When the La-Ru compound La4Ru (I4_1/amd) is calculated with r2SCAN meta-GGA, the cell volume per atom is 34.6 Å³ per atom.
When TiTa2Si6 (P6222) is calculated with r2SCAN+rVV10, the cell volume per atom is 14.2 Å³ per atom.
When CdAl2S4 (cadmium thioaluminate) (Pnma) is calculated with r2SCAN meta-GGA, the cell volume per atom is 22.8 Å³ per atom. In experiments on CdAl2S4 (I-4), the volume is 22.82 Å³/atom (diffraction).
When CaEu2Ag2 (R-3) is calculated with r2SCAN meta-GGA, the cell volume per atom is 30.7 Å³ per atom.
We ran r2SCAN meta-GGA on the lanthanum aluminum nitride La2AlN3 (C2/c) and found that its cell volume per atom is 15.3 Å³ per atom.
When the platinum telluride Pt5Te7 (P3m1) is calculated with r2SCAN+D4, the cell volume per atom is 23.5 Å³ per atom.
When Pb2YSbO6 (P2/c) is calculated with r2SCAN meta-GGA, the cell volume per atom is 14.5 Å³ per atom. In the lab, Pb2YSbO6 (C2/c) shows a volume of 14.33 Å³/atom (300 K, diffraction).
When AlPS4 (aluminum thiophosphate) (P-42c) is calculated with r2SCAN+rVV10, the cell volume per atom is 24.1 Å³ per atom. In experiments on AlPS4 (P222), the volume is 23.99 Å³/atom (diffraction).